{"formula": "In5Sb", "sg": "Amm2", "xc": "r²SCAN", "mean atomic volume [Å3/atom]": 27.4}
{"formula": "GeO2", "sg": "I-4m2", "experiment": "GeO2 (P42/mnm): electronic permittivity = 4.4 (along c); GeO2 (amorphous): refractive index = 1.6; GeO2 (hexagonal, P3121): size of the birefringence = 0.04", "xc": "r²SCAN shifted to the HSE06 gap", "long-wavelength refractive index": 1.56, "ε∞": 2.44, "index of refraction n for 589 nm light": 1.58, "optical birefringence (λ → ∞)": 0.010, "589 nm birefringence": 0.010, "νd": 51}